Computed values

We ran DFT (PBEsol) on tetragonal Sn$_{4}$HgSe$_{5}$ [I4/mmm] and found that its heat of formation is -0.38 eV per atom.
When spinel magnesium orthogermanate is calculated with HSE06 hybrid DFT, the heat of formation is -2.47 eV per atom.
When Fe2Ir4GaAl [P4/mmm] is calculated with DFT-LDA, the heat of formation is -0.28 eV per atom.
When orthorhombic Li$_{2}$HgGeS$_{2}$Se$_{2}$ [Fmm2] is calculated with DFT (PBEsol), the mean atomic volume is 22.4 Å^3/atom.
We ran r2SCAN+D3(BJ) on monoclinic bismuth selenide iodide [P2$_{1}$/m] (+1% biaxial strain in the (100) plane, other dimensions held) and found that its strain-induced change in total energy is 1.141 meV per atom and its ⟨σ$_{∥}$⟩ (tension positive) is 0.529 GPa.
We ran r2SCAN meta-GGA on hexagonal LaCuO$_{2}$ [P6$_{3}$/mmc] (remark: doubtful) and found that its directional harmonic mean hole mass ⟨1/m$_{h}$*⟩⁻¹ is 2.095 m0.
We ran vdW-DF-cx on rhombohedral ordered Mg$_{0.5}$Hg$_{0.5}$SnO$_{3}$ [R3] and found that its calculated energy gap is 1.20 eV.
When tetragonal CaAgSn$_{2}$ [P4/nmm] is calculated with DFT (PBEsol) (remark: without LO-TO splitting), the top zone-centre optical mode is 200 cm^-1.
When TaMnCoAl [F-43m] (+1.6% biaxial strain in the (110) plane) is calculated with GAM, the mean atomic volume is 13.3 Å^3/atom.
We ran r2SCAN meta-GGA on In4NP2As [P3m1] and found that its heat of formation is -0.16 eV per atom.
We ran rVV10 on monoclinic C$_{4}$F$_{12}$O$_{5}$Sb$_{2}$ [C2/c] (at 4 GPa) and found that its minimum optical phonon frequency ω$_{min}$ at the Γ point (imaginary modes negative) is 39.37 cm^-1.
When tetragonal Sc$_{3}$Rh$_{2}$Pt [P4/mmm] (-3% biaxial strain in the (001) plane, other dimensions held) is calculated with r2SCAN meta-GGA, the average nearest-neighbour interatomic distance is 2.741 Å, the minimum first-shell coordination distance d$_{min}$ of Rh is 2.734 Å and the distance from rhodium to the furthest atom in its first coordination sphere is 2.740 Å.
When rhombohedral Au$_{6}$In [R$\bar{3}$] (at 5 GPa) is calculated with r2SCAN meta-GGA, the near-Fermi-level density of states (DOS, window half-width ≈ 0.2 eV) is 0.303 states/eV per atom.
We ran TASK on orthorhombic C$_{4}$H$_{11}$NO$_{2}$Se [Pmn2$_{1}$] and found that its m$_{e}$* is 1.24 m0.
We ran r2SCAN meta-GGA on CeLi2In [P4/mmm] (remark: doubtful) and found that its near-Fermi-level density of states (DOS, window half-width ≈ 0.2 eV) is 1.147 states/eV per atom.
When PbN3Cl [P2_1/m] is calculated with GW (G0W0 from r2SCAN), the calculated energy gap is 4.43 eV.
We ran PET-OMat-S (machine-learned potential) on tetragonal MnFe$_{4}$Al$_{3}$ [P4/mmm] (+2% uniaxial strain along [001]) and found that its strain-induced change in total energy is 1.980 meV per atom and its σ (uniaxial, tension positive) is 2.706 GPa.
We ran HSE06 hybrid DFT on orthorhombic Ba$_{4}$GeTeIBr [Imma] (Imma order with 50% unlike pairs) and found that its mean atomic volume is 43.2 Å^3/atom.
When orthorhombic Na$_{2}$SnI$_{4}$ [Cmmm] is calculated with WC, the heat of formation is -1.24 eV per atom.
When cubic AgCuF$_{3}$ [Pm$\bar{3}$m] is calculated with r2SCAN+SOC, the near-Fermi-level density of states (DOS, window half-width ≈ 0.2 eV) is 0.335 states/eV per atom.
We ran BEEF-vdW on tetragonal Ba$_{6}$Bi$_{3}$Se$_{2}$ [I4/mmm] and found that its mean atomic volume is 48.2 Å^3/atom.
We ran MACE-MPA-0 (machine-learned potential) on ferberite (FeWO4) [P2/c] (+1.5% biaxial strain in the (001) plane) and found that its strain-induced change in total energy is 3.126 meV per atom and its ⟨σ$_{∥}$⟩ (tension positive) is 2.747 GPa.
When rutile VO2 [P42/mnm] (+3% uniaxial strain along [110]) is calculated with DFT (PBEsol), the mean atomic volume is 9.8 Å^3/atom. Measurements on unstrained VO2 (P42/mnm) find a volume of 9.77 Å³/atom (diffraction).
When rhombohedral NaTbO$_{2}$ [R$\bar{3}$m] is calculated with DFT (PBEsol), the maximum site-projected spin moment is 5.798 μB.
When monoclinic Li$_{4}$CrFe$_{3}$O$_{8}$ [P2/m] is calculated with DFT (PBEsol) (remark: doubtful), the mean atomic volume is 8.1 Å^3/atom.
When tetragonal MnGe$_{2}$ [I4/mmm] is calculated with HSE06 hybrid DFT, the magnetic moment is 1.22 μB/atom.
When trigonal Zn$_{3}$STe$_{2}$ [P3m1] is calculated with evGW0@PBEsol, the calculated smallest direct gap is 1.298 eV.
We ran HSE06+D3 on monoclinic C$_{4}$H$_{7}$BrINS$_{2}$ [Cc] (-4.5% uniaxial strain along [100], other dimensions held) and found that its calculated smallest direct gap is 3.644 eV.
When monoclinic Ca$_{2}$ZnNSb [P2$_{1}$/m] (+1% biaxial strain in the (100) plane, other dimensions held) is calculated with HSE06 hybrid DFT, the calculated energy gap is 0.94 eV.
We ran SCAN0 on tetragonal AuCd$_{2}$GaS$_{4}$ [I$\bar{4}$2m] (on the lattice of AgCd2GaS4) and found that its calculated energy gap is 2.19 eV.
We ran r2SCAN meta-GGA on Ti3Ni2Zn [P4/mmm] (+0.75% shear strain between [001] and [110]) and found that its near-Fermi-level density of states (DOS, window half-width ≈ 0.2 eV) is 1.252 states/eV per atom, its strain-induced change in total energy is 0.135 meV per atom and its stress in shear is 0.406 GPa.
When monoclinic Ba$_{2}$InSnAs [P2$_{1}$/m] is calculated with MACE-MPA-0 (machine-learned potential), the mean atomic volume is 35.6 Å^3/atom.